{"formula": "orthorhombic AuSn8Sb", "sg": "C222", "case": "-0.75% (001) biaxial strain", "xc": "GGA-PBE", "N(E) within ~0.2 eV of E_F [states/eV per atom]": 0.504, "strain-induced change in total energy [meV/atom]": 0.631, "mean in-plane stress (negative in compression) [GPa]": -0.468}
{"formula": "orthorhombic ordered Sn0.5Si0.25Ge0.25S2", "sg": "Imm2", "xc": "MACE-MPA-0 (machine-learned potential)", "remark": "without LO-TO splitting", "highest phonon wavenumber at q = 0 (without LO–TO splitting) [cm-1]": 361}
{"formula": "triclinic K4PbO4", "sg": "P-1", "case": "under an applied pressure of 1.5 GPa", "xc": "r²SCAN", "maximum distance from O to its first-shell neighbors [Å]": 2.087, "volume strain ε_V [%]": -3.914}
{"formula": "RhAl", "sg": "R-3m", "case": "on the lattice of CoAl", "xc": "GGA-PBE", "N(E) within ~0.2 eV of E_F [states/eV per atom]": 0.543, "average Fermi velocity [10⁵ m/s]": 6.540}
{"formula": "D022 TaAl3", "xc": "GGA-PBEsol", "a [Å]": 3.829, "unit cell dimension c [Å]": 8.502, "mass density [g/cm³]": 6.978, "mean nearest-neighbour distance [Å]": 2.707, "distance from aluminum to the closest atom in its first coordination shell [Å]": 2.707, "maximum distance from Al to its first-shell neighbors [Å]": 2.861, "experiment": "a = 3.839, c = 8.535 Å (D022), density = 7.02 g/cm³ (given as specific gravity)"}
{"formula": "trigonal ordered TiS0.5Se0.75Te0.75", "sg": "P3m1", "xc": "r2SCAN+rVV10", "N(E) within ~0.4 eV of E_F [states/eV per atom]": 0.432}
{"formula": "WVN2", "sg": "C2/c", "xc": "PET-OMat-S (machine-learned potential)", "VRH shear modulus G [GPa]": 233.7, "Hill Young's modulus E_H [GPa]": 572.3, "polycrystalline Poisson's ratio ν (Hill average)": 0.224, "speed of sound (longitudinal, polycrystalline) [km/s]": 7.577, "S-wave velocity of the polycrystalline material [km/s]": 4.518, "θ_D^el [K]": 702.4}
{"formula": "orthorhombic Sc2Pt3Si2", "sg": "Pbam", "case": "+2.25% (010) biaxial strain", "xc": "PET-OMAD-S (machine-learned potential)", "V/N [Å^3/atom]": 16.2, "experiment": "unstrained Sc2Pt3Si2 (Pbam): volume = 15.87 Å³/atom (298 K, diffraction)"}
{"formula": "monoclinic Sr2InTaO6", "sg": "C2/m", "xc": "GGA-PBEsol", "remark": "doubtful: it includes the strain energy of another functional's geometry", "formation energy from the elements [eV per atom]": -2.74}
{"formula": "monoclinic ordered Ba0.5Sr0.5Ga4", "sg": "C2/m", "xc": "PET-MAD-S 1.6 (machine-learned potential)", "VRH shear modulus G [GPa]": 29.60, "Hill Young's modulus E_H [GPa]": 74.05, "polycrystalline Poisson's ratio ν (Hill average)": 0.251, "speed of sound (longitudinal, polycrystalline) [km/s]": 3.842, "S-wave velocity of the polycrystalline material [km/s]": 2.216, "θ_D^el [K]": 263.1}
{"formula": "rhombohedral AlBiSc2O6", "sg": "R32", "xc": "MACE-MPA-0 (machine-learned potential)", "elastic tensor component C44 [GPa]": 22.15, "polycrystalline Poisson's ratio ν (Hill average)": 0.376, "speed of sound (longitudinal, polycrystalline) [km/s]": 5.757, "S-wave velocity of the polycrystalline material [km/s]": 2.565, "θ_D^el [K]": 369.6}
{"formula": "cubic CoGe", "sg": "Pm-3m", "xc": "PET-OMat-S (machine-learned potential)", "remark": "without LO-TO splitting", "highest phonon wavenumber at q = 0 (without LO–TO splitting) [cm-1]": 169}
{"formula": "D03 Fe3Ga", "xc": "SevenNet-0 (machine-learned potential)", "V/N [Å^3/atom]": 12.0, "experiment": "Fe3Ga (Pm-3m): volume = 12.45 Å³/atom (diffraction)"}
{"formula": "ilmenite-type MgSnO3", "sg": "R-3", "xc": "GGA-PBE", "directionally averaged hole effective mass (harmonic mean) [m_0]": 2.019}
{"formula": "monoclinic ordered Ge0.5Si0.5O2", "sg": "C2", "xc": "HSE06@PBE", "computed direct gap E_g,dir [eV]": 6.121}
{"formula": "HfO2", "case": "sheet", "xc": "HSE", "computed direct gap E_g,dir [eV]": 6.740}